When TiNb5Ge2 in Amm2 is calculated with BEEF-vdW, the density of states within about 0.4 eV of the Fermi level is 0.777 states/eV per atom.

When Mg2Pt2ZnIn in P-4m2, no. 115 is calculated with vdW-DF-cx (remark: doubtful), the density of states within about 0.4 eV of the Fermi level is 0.397 states/eV per atom.

When antimony incorporated on the tellurium sublattice (SbTe) (site 3 of 4) in TiMo3Te8 in Pmm2, no. 25 (substitution level 1/16) is calculated with r2SCAN+rVV10, the density of states within about 0.4 eV of the Fermi level is 0.445 states/eV per atom.

We ran r2SCAN+SOC on gallium incorporated on the zinc sublattice (GaZn) in ScPt6Zn in P4/mmm, no. 123 (substitution level 1/4) and found that its density of states within about 0.4 eV of the Fermi level is 0.630 states/eV per atom.

We ran DFT (r2SCAN) on sodium incorporated on the vanadium sublattice (Na_V) in ZnV2O4 in I41/amd, no. 141 (substitution level 1/8) (remark: not the ground state) and found that its density of states within about 0.4 eV of the Fermi level is 0.337 states/eV per atom, its spin polarisation near the Fermi level is 99.96 %, its net spin moment of the cell is 12 μB and its largest spin moment on one atom is 1.558 μB.

We ran DFT-LDA on phosphorus incorporated on the selenium sublattice (PSe) (next to 4 In) in MgMnIn4Se8 in R3m, no. 160 (substitution level 1/16) (remark: not the ground state) and found that its density of states within about 0.4 eV of the Fermi level is 0.170 states/eV per atom, its spin polarisation near the Fermi level is 79.13 %, its net spin moment of the cell is 8.931 μB and its largest spin moment on one atom is 4.388 μB.

When aluminum incorporated on the indium sublattice (AlIn) (next to 4 Ag and 8 Ti) in Ti4AgIn3 in Fmmm, no. 69 (substitution level 1/12) is calculated with HISS, the density of states within about 0.4 eV of the Fermi level is 0.621 states/eV per atom.

We ran DFT (r2SCAN) on a neutral vacant copper site (VCu) (next to 10 Cu and 2 Rh) in RhCu7 in Fm-3m, no. 225 (32-atom simulation cell) and found that its density of states within about 0.4 eV of the Fermi level is 0.484 states/eV per atom.

We ran DFT (PBEsol) on a neutral Ta-on-Co antisite in Ti2Ta2Co in I4/mmm (25-atom cell) and found that its density of states within about 0.4 eV of the Fermi level is 1.106 states/eV per atom, its net spin moment of the cell is 0.000 μB and its largest spin moment on one atom is 0.000 μB.

When indium incorporated on the tantalum sublattice (InTa) in Ta2AlC MAX phase in P63/mmc, no. 194 (substitution level 1/16) is calculated with vdW-DF-cx, the density of states within about 0.4 eV of the Fermi level is 0.304 states/eV per atom.

When Ag7Sn in Fm-3m, no. 225 is calculated with hybrid DFT (HSE06) (remark: doubtful), the density of states within about 0.4 eV of the Fermi level is 0.247 states/eV per atom.

When V7Fe6 in R-3m, no. 166 is calculated with PBEsol+SOC, the density of states within about 0.4 eV of the Fermi level is 1.297 states/eV per atom, the largest spin moment on one atom is 0.887 μB and the largest orbital moment on one atom, in size is 0.031 μB.

When a neutral H interstitial in CaSc2Zr3N6 in P-1 (36-atom cell) is calculated with vdW-DF3-opt2, the density of states within about 0.4 eV of the Fermi level is 0.182 states/eV per atom.

We ran TM on TiNiAl5 in P4/mmm and found that its density of states within about 0.4 eV of the Fermi level is 0.472 states/eV per atom.

When ScFeGe in P4/nmm, no. 129 is calculated with DFT (PBEsol), the density of states within about 0.4 eV of the Fermi level is 0.999 states/eV per atom, the spin polarisation near the Fermi level is -33.68 % and the largest spin moment on one atom is 1.342 μB. Experimentally, ScFeGe (P-62m) has an ordered moment of 0.53 μB (for Fe, at 4 K, by neutron diffraction, on a single crystal).

When Mg7In2Ga2 in C2/m is calculated with DFT (PBEsol), the density of states within about 0.4 eV of the Fermi level is 0.366 states/eV per atom.

When a neutral vacant tin site (VSn) (site 7 of 7) in Sn7Ge4Si in P3m1, no. 156 (36-atom simulation cell) is calculated with r2SCAN+SOC, the density of states within about 0.4 eV of the Fermi level is 0.246 states/eV per atom.

When lead incorporated on the titanium sublattice (PbTi) in Ti3AlC in R-3m, no. 166 (substitution level 1/21) is calculated with DFT-LDA, the density of states within about 0.4 eV of the Fermi level is 0.764 states/eV per atom.

We ran DFT (r2SCAN) on Ca4Au5In in P4/mmm, no. 123 and found that its density of states within about 0.4 eV of the Fermi level is 0.520 states/eV per atom.

We ran DFT-LDA on ZrRh3Ge2 in P63/mmc, no. 194 and found that its density of states within about 0.4 eV of the Fermi level is 0.371 states/eV per atom.

When Nb5Co4Ru2Pt in Imm2, no. 44 is calculated with HISS, the density of states within about 0.4 eV of the Fermi level is 0.558 states/eV per atom.

When cobalt incorporated on the nickel sublattice (CoNi) in NiSeS in P213, no. 198 (substitution level 1/8) is calculated with r2SCAN+rVV10 (remark: doubtful: the average over energy may be far from the value at the Fermi level itself, and can even change the other way), the density of states within about 0.4 eV of the Fermi level is 0.674 states/eV per atom.

We ran r2SCAN+SOC on Ga substituting for Zn in W2Ir3Zn in P4/mmm (1 in 4) and found that its density of states within about 0.4 eV of the Fermi level is 0.423 states/eV per atom.

When a neutral Sc vacancy in LaScGa6 in P4/mmm (32-atom cell) is calculated with r2SCAN+SOC, the density of states within about 0.4 eV of the Fermi level is 0.440 states/eV per atom.

We ran DFT (PBEsol) on a neutral hydrogen interstitial (H_i) in Sc2TiZnN in P4/mmm, no. 123 (30-atom simulation cell) and found that its density of states within about 0.4 eV of the Fermi level is 0.543 states/eV per atom.

We ran DFT-LDA on bismuth incorporated on the germanium sublattice (BiGe) in Ti5Ge3 in P-31m, no. 162 (substitution level 1/18) and found that its density of states within about 0.4 eV of the Fermi level is 0.802 states/eV per atom.

When Au5Sn2Sb2 in C2/m is calculated with DFT (r2SCAN), the density of states within about 0.4 eV of the Fermi level is 0.369 states/eV per atom.

When a neutral vacant tantalum site (VTa) (site 1 of 2) in ZrTa4C5 in I4/mmm, no. 139 (50-atom simulation cell) is calculated with HSE12s, the density of states within about 0.4 eV of the Fermi level is 0.218 states/eV per atom.

When sodium incorporated on the hafnium sublattice (NaHf) (site 2 of 2) in Hf2Zr2WC5 in R3m, no. 160 (substitution level 1/6) is calculated with DFT (PBEsol), the density of states within about 0.4 eV of the Fermi level is 0.350 states/eV per atom.

When Ti substituting for V in V6WSi in Pm-3 (1 in 24) is calculated with HSE12, the density of states within about 0.4 eV of the Fermi level is 0.483 states/eV per atom.

We ran DFT (r2SCAN) on hafnium incorporated on the tungsten sublattice (HfW) in Nb4WC2N3 in P-6m2, no. 187 (substitution level 1/4) and found that its density of states within about 0.4 eV of the Fermi level is 0.345 states/eV per atom.

We ran DFT (PBEsol) on MgZrRhCu in F-43m, no. 216 and found that its density of states within about 0.4 eV of the Fermi level is 0.708 states/eV per atom.